Pt3S2 (Pnnm) / r²SCAN+rVV10 / volume 17 Å³ per atom
Li2AgBi (Pnma) / r²SCAN+D4 / volume 19 Å³ per atom [measured: Li2AgBi (F-43m): volume 19.10 Å³/atom (diffraction)]
Mn₂Zn₃Sb₄ (Cmce) / r²SCAN+rVV10 / volume 21 Å³ per atom
FeNi₅Ge₃ (Pnma) / r²SCAN / volume 12 Å³ per atom
La₂In₃N₅ (Pmn2₁) / r²SCAN / volume 17 Å³ per atom
MnAl₄C₄ (P6₃/mmc) / r²SCAN / volume 11 Å³ per atom
MnFeCo (I4mm) / r²SCAN / volume 12 Å³ per atom
Ni₄Si₃B (Pm) / r²SCAN / volume 11 Å³ per atom
Fe₇V₃O₁₆ (P1) / r²SCAN+U / volume 11 Å³ per atom
CoSbO₂(PO₄) (I4₁/amd) / r²SCAN+U+rVV10 / volume 11 Å³ per atom
InTaO₂ (P1̄) / r²SCAN / volume 16 Å³ per atom
Cu2Au4O3 (P-3m1) / r²SCAN / volume 13 Å³ per atom
CuMgGe₃N₅ (C2) / r²SCAN / volume 11 Å³ per atom
YIrO₄ (P2₁/c) / r²SCAN / volume 12 Å³ per atom
Fe₃TaSe₅ (P3m1) / r²SCAN+rVV10 / volume 21 Å³ per atom
N2S3Cl (C2/m) / r²SCAN+rVV10 / volume 19 Å³ per atom [measured: N2S3Cl (Pbca): volume 19.44 Å³/atom (diffraction)]
Mn2CoGa (P42/mnm) / r²SCAN / volume 13 Å³ per atom
CsRuClO₆ (C2) / r²SCAN / volume 19 Å³ per atom
Mo₉Si (P4̄m2) / r²SCAN / volume 15 Å³ per atom
Y₂RuO₅ (P2₁/c) / r²SCAN / volume 13 Å³ per atom
hexagonal yttrium oxide (P3̄m1) / r²SCANh / volume 13 Å³ per atom [measured: Y2O3 (Ia-3): volume 15.07 Å³/atom (298 K, diffraction)]
Ba2SnF8 (C2/m) / r²SCAN / volume 18 Å³ per atom
Ga8BiAs6N (F-43m) / r²SCAN / volume 22 Å³ per atom
TiFe₂GaC₂ (P6₃/mmc) / PBEsol / volume 10 Å³ per atom